{"compound": "Sc2Si3Y2(11-20) slab", "space_group": "P-6m2", "system": "11.8 Å thick film", "method": "PBEsol", "work function [eV]": 3.8}
{"compound": "MoRu3(0001) slab", "space_group": "P63/mmc", "system": "4.3 Å thick film", "method": "PBE", "work function [eV]": 4.8}
{"compound": "orthorhombic NiGe", "space_group": "Pnma", "system": "(010) surface, 5.2 Å film", "method": "PBE", "work function [eV]": 4.5}
{"compound": "Ag3Li(100) slab", "space_group": "I4/mmm", "system": "5.9 Å thick film", "method": "PBE+D4", "work function [eV]": 4.0}
{"compound": "In", "space_group": "I4/mmm", "system": "(001) surface, 11.2 Å film", "experimental value": "In (I4/mmm): work function 4.2 eV (clean surface in vacuum)", "method": "r2SCAN", "work function [eV]": 4.1}
{"compound": "ILa2Ni2(11-20) slab", "space_group": "P-6m2", "system": "6.1 Å thick film", "method": "r2SCAN", "work function [eV]": 3.1}
{"compound": "BrPV", "space_group": "P3m1", "system": "2D slab, thickness of 2 layers", "method": "PBE+D3(BJ)", "remark": "doubtful", "work function [eV]": 5.1}
{"compound": "ordered Sc0.8In0.2N(100) slab", "space_group": "C2/m", "system": "4.6 Å thick film", "method": "r2SCAN", "work function [eV]": 3.7}
{"compound": "NiSe", "space_group": "P4/nmm", "system": "2D slab, thickness 1 layer", "method": "PBE+D3(BJ)", "remark": "doubtful", "work function [eV]": 4.6}
{"compound": "NiSi4Ti(11-20) slab", "space_group": "R-3m", "system": "3.6 Å thick film", "method": "PBEsol", "work function [eV]": 4.3}
{"compound": "hcp Co", "space_group": "P63/mmc", "system": "(0001) surface, 14.1 Å film", "experimental value": "work function 5.1 eV (hcp, (0001) face, 300 K, photoemission)", "method": "PBE", "work function [eV]": 4.9}
{"compound": "SiTi", "system": "slab cut parallel to the (010) plane, t ≈ 9 Å, outermost Si atoms replaced with Cu", "method": "r2SCAN", "work function [eV]": 4.1}